DFT results

GGA-PBEsol predicts that rock salt caesium chloride (under biaxial strain of -2% in the (001) plane) (remark: without LO-TO splitting) has a top zone-centre optical mode of 116 cm^-1. Experiment gives CsCl (Pm-3m) a highest zone-centre phonon of 101 cm⁻¹ (film, far-infrared transmission). revPBE gives rutile hafnium dioxide a theoretical smallest direct gap of 4.163 eV. Experimentally, HfO2 (monoclinic, P21/c) has a smallest direct gap of 5.61 eV (powder, 300 K, diffuse reflectance). GGA-PBE predicts that monoclinic Al2BIn3P6 (space group #8) has a conduction-band effective mass of 0.43 mₑ. GGA-PBE gives monoclinic cobalt nickel oxide CoNiO2 (space group #10) (under biaxial strain of -3% in the (010) plane) an atomic volume of 9.1 Å^3/atom. GGA-PBE gives low cristobalite (silicon(IV) oxide) (pressure: 6 GPa) a conduction-band effective mass of 0.50 mₑ. Experimentally, SiO2 (amorphous) has an electron mass of 0.5 m_e (film, tunnelling effective mass, thermally grown thin oxide, Fowler-Nordheim tunnelling). GGA-PBE predicts that tetragonal thallium indium phosphide TlInP2 (space group #123) has a DOS near EF (about ±0.2 eV) of 0.374 states/eV per atom and a ⟨vF⟩ of 8.306 10⁵ m/s. GGA-PBEsol gives triclinic hafnium zirconium oxide HfZr3O8 (space group #1) (remark: doubtful: it includes the strain energy of another functional's geometry) a formation enthalpy of -3.55 eV/atom. revPBE predicts that trigonal gallium aluminum nitride Ga2AlN3 (space group #156) has an atomic volume of 11.9 Å^3/atom.